First-principles data

Na₄CuPdF₈ (P1̄, triclinic), -0.8% (100) biaxial strain
functional: PBEsol
net moment: 0.07 μB/atom

ordered SbCl₁.₅Br₁.₅ (Pm, monoclinic), using the Ru₂Cl₃Br₃ cell parameters
functional: PBE+D3(BJ)
theoretical smallest direct gap: 0.780 eV

rhombohedral BiFeO₃, -4.5% biaxial strain in (0001), no Poisson relaxation
functional: PBE
remark: not the ground state
mean distance to the nearest neighbour: 2.018 Å
shortest distance from Bi to its first shell of neighbours: 2.386 Å
longest distance from Bi to its first shell of neighbours: 2.407 Å

perovskite CsCdF₃, -2.4% (001) biaxial strain
functional: r²SCAN
mean electron mass: 0.42 m_e

FeCoB₂ (Pmn2₁, orthorhombic)
functional: MACE-MPA-0 (machine-learned potential)
energy of formation: -0.37 eV/atom

Hf₂VCN₂ (Imm2, orthorhombic), -4.5% biaxial strain in (010), no Poisson relaxation
functional: PBEsol
remark: not the ground state; doubtful
theoretical band gap: 0.00 eV

PtPd₂Cd (C2/m, monoclinic)
functional: PBEsol
lowest optical phonon at the zone centre (negative if imaginary): 91.89 cm⁻¹

TaNbSi2C4 (P3m1), P3m1 order with 10% unlike pairs
functional: r²SCAN
remark: doubtful: it includes the strain energy of another functional's geometry
energy of formation: -0.08 eV/atom

Na₄IrO₄ (I4/m, tetragonal), uniaxial [110] strain of -3.6%, laterally clamped
functional: PBE
mean distance to the nearest neighbour: 2.093 Å
shortest distance from Ir to its first shell of neighbours: 1.932 Å
longest distance from Ir to its first shell of neighbours: 1.935 Å

GeSb₂Te₄ (I4̄m2, tetragonal)
functional: PET-OMat-S (machine-learned potential)
volume: 32.4 Å³/atom

Mn₅Si₃ (P6₃/mcm, hexagonal), -3% (0001) biaxial strain
functional: PET-OMat-S (machine-learned potential)
volume: 11.1 Å³/atom
expt.: unstrained Mn5Si3 (P63/mcm): volume 12.38 Å³/atom (diffraction)

Cd3ZnS2Se2 (Pm), -2.4% biaxial strain in the (001) plane
functional: Stillinger-Weber (force field)
energy relative to the unstrained cell: 12.57 meV/atom
mean in-plane stress, positive in tension: -3.428 GPa

Al₂InBi₃ (P6/mmm, hexagonal)
functional: PET-OMat-S (machine-learned potential)
energy of formation: 0.22 eV/atom

Bi₈Se₉ (R3̄m, rhombohedral)
functional: r2SCAN+D3(BJ)
energy of formation: -0.38 eV/atom
expt.: formation enthalpy -500 kJ/mol, or -0.305 eV/atom (powder, 298 K, EMF of concentration cells)

Sc₅AlN₆ (C2/m, monoclinic)
functional: PBE
energy of formation: -1.75 eV/atom

Cr₄NbN₅ (Immm, orthorhombic), using the Ti₄NbN₅ cell parameters
functional: PBEsol
mean distance to the nearest neighbour: 2.070 Å
mean distance from the Cr site to its 6 nearest neighbours: 2.110 Å

C₇Si₅ (C2, monoclinic)
functional: PBEsol
mean distance from the C site to its 4 nearest neighbours: 1.787 Å

PdNiGe2 (Pmn21), +3% uniaxial strain along [010]
functional: PBE
volume: 15.3 Å³/atom

double perovskite Ba₂MgWO₆ (Fm3̄m, cubic), uniaxial [001] strain of -4.5%, laterally clamped
functional: PBE
energy relative to the unstrained cell: 21.24 meV/atom
uniaxial stress, positive in tension: -11.70 GPa

CdMnTe₂ (I4̄2d, tetragonal)
functional: PBE
remark: not the ground state
shear modulus (Hill average): 12.42 GPa
Young's modulus (Hill average): 33.54 GPa
largest spin moment on one atom: 4.295 μB
energy relative to the R3m structure: -8.51 meV/atom
Poisson's ratio (Hill average): 0.350
longitudinal speed of sound in a polycrystal: 3.228 km/s

TiMn₂ (P6₃/mmc, hexagonal), +1.2% (0001) biaxial strain
functional: PBEsol
density of states within about 0.4 eV of the Fermi level: 1.355 states/eV per atom
spin polarisation near the Fermi level: 7.65 %
largest spin moment on one atom: 0.376 μB

Ti₂TaNb₂N₅ (C2/m, monoclinic), +2% (010) biaxial strain
functional: SevenNet-l3i5 (machine-learned potential)
energy relative to the unstrained cell: 10.30 meV/atom
mean in-plane stress, positive in tension: 8.098 GPa

V₆CuNi (Pm3̄, cubic)
functional: r²SCAN
remark: doubtful: it includes the strain energy of another functional's geometry
energy of formation: -0.06 eV/atom

GaAlNSb (Pmm2, orthorhombic)
functional: PBE
remark: doubtful
density of states within about 0.2 eV of the Fermi level: 0.315 states/eV per atom

TaMnNiAl (F4̄3m, cubic)
functional: PBE
energy of formation: -0.32 eV/atom

wurtzite GaN, +3% (0001) biaxial strain
functional: PBEsol
lattice constant a: 3.277 Å
lattice constant c: 5.110 Å
density: 5.850 g/cm³
mean distance to the nearest neighbour: 1.960 Å
shortest distance from Ga to its first shell of neighbours: 1.960 Å
longest distance from Ga to its first shell of neighbours: 1.984 Å
expt.: GaN (wurtzite, P63mc): a = 3.189, c = 5.186 Å (single crystal, 5e+19 carriers per cm³, 298 K, platelets grown at high pressure, high free-electron concentration, X-ray diffraction); unstrained GaN (wurtzite, P63mc): density 6.095 g/cm³ (300 K)

Ti₂CrN₃ (P3̄m1, trigonal), +4.5% shear, axes [11̄00] and [0001]
functional: r²SCAN
mean distance to the nearest neighbour: 2.077 Å
shortest distance from Ti to its first shell of neighbours: 2.090 Å
longest distance from Ti to its first shell of neighbours: 2.198 Å

KRuO₄ (I4₁/a, tetragonal), +4.5% biaxial strain in (110), no Poisson relaxation
functional: PBE
remark: doubtful: the average over energy may be far from the value at the Fermi level itself, and can even change the other way
density of states within about 0.4 eV of the Fermi level: 0.545 states/eV per atom
spin polarisation near the Fermi level: 56.57 %

WC-type MoP, -3% (101̄0) biaxial strain
functional: PBE
volume: 14.0 Å³/atom
expt.: unstrained MoP (P-6m2): volume 14.35 Å³/atom (diffraction)

Ag2Br3 (R-3c)
functional: GFN1-xTB (tight binding)
density of states within about 0.2 eV of the Fermi level: 1.139 states/eV per atom

WPtPd (Imm2), -3.6% biaxial strain in the (001) plane, other dimensions held
functional: PET-OMAD-S (machine-learned potential)
energy relative to the unstrained cell: 88.50 meV/atom
mean in-plane stress, positive in tension: -29.67 GPa

Ba2ZrTiO6 (P4mm), -3.6% biaxial strain in the (001) plane
functional: rigid-ion Morse (force field)
remark: doubtful
energy relative to the unstrained cell: 42.59 meV/atom
mean in-plane stress, positive in tension: -14.78 GPa